{"compound": "KNaTe", "space_group": "Pnma", "experiment": "volume 33.78 Å³/atom (diffraction)", "method": "MACE-MPA-0 (machine-learned potential)", "volume [Å³ per atom]": 34}
{"compound": "Ti2GeSi3", "space_group": "C2", "system": "(100) surface, 4.2 Å film", "method": "DFT-PBEsol", "density of states within about 0.2 eV of the Fermi level [states/eV per atom]": 0.640}